Computed values

Compound & Symmetry & Case & lab value & Functional & Remark & Result \\
\hline
ordered Hf$_2$NiAs$_{0.75}$P$_{0.25}$ & Cm & -0.75% biaxial strain parallel to (001) & - & DFT-HSE06 & - & N(E) within ~0.4 eV of E$_F$ 0.420 states/eV per atom \\
ordered As$_2$Te$_{1.5}$S$_{1.5}$ & Cm & - & - & r²SCAN+D3(BJ) & - & E$_f$ -0.06 eV per atom \\
MgPd$_3$Cu$_2$ & P-3m1 & +4.5% (10-10) biaxial strain, out-of-plane dimension fixed & - & rSCAN & - & theoretical E$_{gap}$ 0.00 eV \\
CoRh3Cu4Al8 & Imm2 & -0.75% biaxial strain in the (001) plane & - & DFT-HSE06 & - & N(E) within ~0.4 eV of E$_F$ 0.076 states/eV per atom \\
ordered Rb$_{0.5}$K$_{0.5}$C & Cc & - & - & DFT-HSE06 & - & crystallographic density D$_x$ 2.208 g/cm^3; average nearest-neighbor distance ⟨d$_{NN}$⟩ 2.131 Å; a 9.984 Å; b-axis lattice constant 15.61 Å; c 7.108 Å; conventional unit-cell parameter β 126.2 ° \\
RuAg$_2$CuO$_4$ & P2/m & at the lattice parameters of FeAg$_2$CuO$_4$ & - & DFT-r2SCAN & - & total magnetic moment per atom 0.24 μ_B/atom \\
Ti$_2$PdNiSi$_4$ & Pm & -1.2% strain applied along the [010] axis & - & DFT-HSE06 & - & N(E) within ~0.2 eV of E$_F$ 0.243 states/eV per atom \\
C$_{14}$H$_4$S$_{12}$ & P-1 & at 2 gigapascals & C14H4S12 (P-1) at ambient pressure: volume = 15.67 Å³/atom (292 K, diffraction) & HSE06+D3 & - & mean atomic volume 14.0 Å³ per atom \\
Y$_2$Ir$_6$B & Fm-3m & +2% biaxial strain parallel to (001) & - & DFT-PBEsol & - & mean atomic volume 15.4 Å³ per atom \\
LuTi$_3$N$_4$ & P6$_3$/mmc & - & - & BEEF-vdW & doubtful: it includes the strain energy of another functional's geometry & E$_f$ -1.59 eV per atom \\
nickelphosphide (Ni$_3$P) & - & -2.4% strain applied along the [001] axis & - & DFT-PBEsol & - & N(E) within ~0.4 eV of E$_F$ 0.652 states/eV per atom; E$_{strained}$ − E$_{unstrained}$ 3.518 meV/atom; uniaxial stress σ (positive in tension) -4.372 GPa \\
TiNb2Mn3 & P4/mmm & +1.2% uniaxial strain along [001] & - & PBEsol+DMFT & - & largest persistent d-electron local moment in the paramagnet 0.239 Bohr magnetons; maximum equal-time d-shell moment 1.897 Bohr magnetons; quasiparticle mass renormalization 1.369 \\